With DFT-LDA, we obtain for KHF2 [I4/mcm] (remark: without LO-TO splitting) a highest-frequency Γ mode without LO–TO splitting of 1751 cm⁻¹. In experiments on it, the highest zone-centre phonon is 1450 cm⁻¹ (infrared absorption between 90 and 293 K). Calculations on Hg2SSe [P-4m2] with DFT (PBEsol) yield a shear modulus (VRH average) of 14.16 GPa, a VRH Young's modulus of 39.16 GPa, an elastic constant C11 of 81.69 GPa, an elastic constant C12 of 35.08 GPa, an elastic constant C13 of 50.55 GPa and an elastic constant C33 of 66.12 GPa. With DFT (PBE), we obtain for a 2D sheet of I2Mn (+2% uniaxial strain along the shortest lattice vector, other dimensions fixed) a maximum spin magnetic moment on a single atom of 4.213 μB. With DFT (r2SCAN), we obtain for AuCu3Sn4 [Pmma] an atomic volume of 20 Å^3/atom. Calculations on CrTe2 [Pa-3] ((111)-layered antiferromagnetic order) with DFT (PBEsol) yield an atomic volume of 23 Å^3/atom. Calculations on a 2D sheet of NbS8Sn3 (isotropic in-plane strain of +1%) with CHGNet 0.3.0 (machine-learned potential) yield an elastic strain energy of 1.010 meV atom⁻¹ and a mean in-plane stress (σ_xx + σ_yy)/2 (negative in compression) of 0.403 N/m. Calculations on a 2D sheet of MoO3 (isotropic in-plane strain of -2%) with HSE06@PBE yield a calculated E_g of 3.1 eV. Calculations on Ag3Li [P63/mmc] (biaxial ε_∥ = +2%, (0001) plane) with DFT (PBEsol) yield a Fermi-level density of states of 0.311 states/eV per atom, an elastic strain energy of 4.713 meV atom⁻¹ and a mean biaxial stress (tension positive) of 2.406 GPa. Calculations on LiH [Fm-3m] (+2% biaxial strain in the (001) plane, other dimensions held) with AM05 yield an elastic strain energy of 1.892 meV atom⁻¹ and a mean biaxial stress (tension positive) of 1.782 GPa. With DFT (PBE), we obtain for Cu3CoNi2P3 [Amm2] a crystal density of 7.097 g/cc, a ⟨d_NN⟩ of 2.303 angstrom, a length of lattice vector a of 3.538 angstrom, a cell length b of 10.27 angstrom, a c of 5.923 angstrom and a ⟨d_NN⟩ (Cu site, 11-fold coordination) of 2.627 angstrom. With DFT (PBE), we obtain for CdPt2Zn [P4/mmm] a heat of formation of -0.4 eV atom⁻¹. Calculations on a 2D sheet of Te2Zr with revPBE yield a work function φ of 4.8 eV. With DFT (PBE), we obtain for MnFe2Ni9 [Cmmm] (remark: doubtful: it includes the strain energy of another functional's geometry) a heat of formation of -0.1 eV atom⁻¹. With SevenNet-0 (machine-learned potential), we obtain for CaF2-type CoSi2 (-3% (001) biaxial strain, out-of-plane dimension fixed) a lowest optical-branch frequency at the BZ center (negative for an imaginary mode) of 273.2 cm⁻¹. With PBE+D3(BJ), we obtain for ReS8W3 [Pmm2] (uniaxial strain ∥ [001]: +2.4%) a length of lattice vector a of 3.127 angstrom, a cell length b of 12.08 angstrom, a c of 5.589 angstrom, a crystal density of 7.821 g/cc, a ⟨d_NN⟩ of 2.400 angstrom and a shortest S–X distance (X in the first shell) of 2.380 angstrom. With r2SCAN+rVV10, we obtain for GeMg2O6Sn [R3] (uniaxial strain ∥ [11-20]: +2%) (remark: doubtful) an orientationally averaged effective hole mass (harmonic average) of 1.897 m₀. Calculations on Mg4S3Te [P3m1] with PBEsol+D3 yield an atomic volume of 25 Å^3/atom. Calculations on AlIn2N4Sc [P4mm] with DFT (PBE) yield an atomic volume of 12 Å^3/atom. With DFT (PBEsol), we obtain for ferroelectric orthorhombic HfO2 an electron effective mass m* of 1.85 m₀. Calculations on Bi2S3 [R-3m] (uniaxial strain ∥ [11-20]: -2%) with PBEsol+D3(BJ) yield an elastic strain energy of 2.266 meV atom⁻¹ and a σ_uniaxial (tensile > 0) of -1.507 GPa. Calculations on HgZnSe2 [P3m1] with PET-OMat-S (machine-learned potential) yield a bulk modulus K of 47 GPa. With DFT (r2SCAN), we obtain for Ag2S4SnZn [I-42m] an atomic volume of 23 Å^3/atom. Calculations on Co3P4Rh3Sc [Pm] (uniaxial strain ∥ [010]: -2.4%) with DFT-LDA yield a mean density of states in a window of roughly ±0.4 eV centred on E_F of 0.592 states/eV per atom. With DFT-LDA, we obtain for NbVN2 [P-62m] (remark: doubtful: it includes the strain energy of another functional's geometry) a heat of formation of -1.5 eV atom⁻¹.